## TaSbCl (P3m1)
DFT-r2SCAN results
density of electronic states g(E) within roughly 0.2 eV on either side of the Fermi level: 0.407 states/eV per atom
avg. Fermi velocity v_F: 5.560 10⁵ m/s

## KLaRu2O6 (I-42m), ε_biax = -1.5% in the (001) plane
LAK results
density of electronic states g(E) within roughly 0.2 eV on either side of the Fermi level: 0.265 states/eV per atom
spin polarisation in the vicinity of the Fermi level: -87.00 %
maximum spin magnetic moment on a single atom: 1.432 μB

## TiCoAl2 (I4/mmm)
DFT-PBE results
density of electronic states g(E) within roughly 0.2 eV on either side of the Fermi level: 0.770 states/eV per atom
avg. Fermi velocity v_F: 2.020 10⁵ m/s
spin polarisation in the vicinity of the Fermi level: 67.31 %
maximum spin magnetic moment on a single atom: 0.653 μB

## ZrCuSi2 (P4/nmm)
revTPSS results
density of electronic states g(E) within roughly 0.2 eV on either side of the Fermi level: 0.388 states/eV per atom

## L10 AuAg (P4/mmm), -1.5% uniaxial strain along [100]
DFT-PBE results
density of electronic states g(E) within roughly 0.2 eV on either side of the Fermi level: 0.284 states/eV per atom
avg. Fermi velocity v_F: 12.46 10⁵ m/s
elastic strain energy: 0.375 meV atom⁻¹
uniaxial stress (tension positive): -0.946 GPa

## AuHF2 (P4/mmm)
DFT-PBEsol results
density of electronic states g(E) within roughly 0.2 eV on either side of the Fermi level: 0.210 states/eV per atom
avg. Fermi velocity v_F: 8.890 10⁵ m/s

## Co5Ag2Cu (P3m1), ε_biax = -0.75% in the (0001) plane
DFT-PBEsol results
density of electronic states g(E) within roughly 0.2 eV on either side of the Fermi level: 0.817 states/eV per atom
spin polarisation in the vicinity of the Fermi level: -59.86 %
maximum spin magnetic moment on a single atom: 1.647 μB
elastic strain energy: 1.829 meV atom⁻¹
direction-averaged in-plane stress σ_ip (positive for tension): -3.151 GPa

## In2SbCl (R-3m), at a pressure of 2 GPa
DFT-PBE results
density of electronic states g(E) within roughly 0.2 eV on either side of the Fermi level: 0.482 states/eV per atom

## InGaTe3 (C2/m)
DFT-PBEsol results
remark: doubtful
density of electronic states g(E) within roughly 0.2 eV on either side of the Fermi level: 0.205 states/eV per atom

## Zn4ZrSb2As2 (P4/mmm), -3% biaxial strain in the (001) plane
DFT-PBEsol results
density of electronic states g(E) within roughly 0.2 eV on either side of the Fermi level: 0.378 states/eV per atom
direction-averaged in-plane stress σ_ip (positive for tension): -4.164 GPa

## Pt2Bi2Te5 (P-3m1)
rev-vdW-DF2 results
density of electronic states g(E) within roughly 0.2 eV on either side of the Fermi level: 0.521 states/eV per atom

## Co2PdNi3 (P3m1), ε_biax = -4.5% in the (0001) plane
DFT (LDA) results
density of electronic states g(E) within roughly 0.2 eV on either side of the Fermi level: 1.122 states/eV per atom
spin polarisation in the vicinity of the Fermi level: -68.15 %
maximum spin magnetic moment on a single atom: 1.648 μB

## La2Co3 (Cmce), ε_biax = +2% in the (001) plane
DFT-PBEsol results
density of electronic states g(E) within roughly 0.2 eV on either side of the Fermi level: 1.041 states/eV per atom
spin polarisation in the vicinity of the Fermi level: -34.15 %
maximum spin magnetic moment on a single atom: 0.922 μB
lab value: unstrained La2Co3 (Cmce): ordered moment = 0.35 μB (powder, for Co, neutron diffraction)

## BeMnN2 (P63/mmc)
DFT-PBEsol results
density of electronic states g(E) within roughly 0.2 eV on either side of the Fermi level: 0.368 states/eV per atom
spin polarisation in the vicinity of the Fermi level: 97.61 %
maximum spin magnetic moment on a single atom: 0.982 μB

## Ti2GeO (Cmmm)
DFT-PBE results
density of electronic states g(E) within roughly 0.2 eV on either side of the Fermi level: 0.359 states/eV per atom
avg. Fermi velocity v_F: 3.596 10⁵ m/s

## V3Sb2Se3 (P-62m), at the lattice parameters of V3As2Se3
DFT-PBEsol results
density of electronic states g(E) within roughly 0.2 eV on either side of the Fermi level: 0.792 states/eV per atom
spin polarisation in the vicinity of the Fermi level: 35.58 %
maximum spin magnetic moment on a single atom: 0.876 μB

## Co3Au (Pm-3m), +1.5% [111] uniaxial strain
DFT-PBE results
density of electronic states g(E) within roughly 0.2 eV on either side of the Fermi level: 1.007 states/eV per atom
avg. Fermi velocity v_F: 3.471 10⁵ m/s
spin polarisation in the vicinity of the Fermi level: -73.45 %
maximum spin magnetic moment on a single atom: 1.759 μB

## Ti2BSn (P63/mmc)
DFT-PBEsol results
density of electronic states g(E) within roughly 0.2 eV on either side of the Fermi level: 0.353 states/eV per atom

## ZrHfGeN (R3m), -3% [0001] uniaxial strain
DFT-PBEsol results
density of electronic states g(E) within roughly 0.2 eV on either side of the Fermi level: 0.472 states/eV per atom
avg. Fermi velocity v_F: 5.501 10⁵ m/s
uniaxial stress (tension positive): -4.397 GPa

## NiTi2 (Fm-3m)
DFT-PBEsol results
density of electronic states g(E) within roughly 0.2 eV on either side of the Fermi level: 1.764 states/eV per atom
avg. Fermi velocity v_F: 1.940 10⁵ m/s

## TiW (Pm-3m), +2.4% [111] uniaxial strain
PW91 results
density of electronic states g(E) within roughly 0.2 eV on either side of the Fermi level: 1.707 states/eV per atom
avg. Fermi velocity v_F: 4.335 10⁵ m/s

## Mn2FeGe (Ama2), -4.5% uniaxial strain along [001]
DFT-PBE results
density of electronic states g(E) within roughly 0.2 eV on either side of the Fermi level: 0.765 states/eV per atom
spin polarisation in the vicinity of the Fermi level: 9.04 %
maximum spin magnetic moment on a single atom: 1.730 μB
elastic strain energy: 22.57 meV atom⁻¹
uniaxial stress (tension positive): -14.44 GPa

## Ru (P63/mmc)
DFT-PBEsol results
remark: doubtful
density of electronic states g(E) within roughly 0.2 eV on either side of the Fermi level: 1.030 states/eV per atom

## D019 Ti3Sn (P63/mmc), at a pressure of 12 GPa
DFT (LDA) results
density of electronic states g(E) within roughly 0.2 eV on either side of the Fermi level: 0.965 states/eV per atom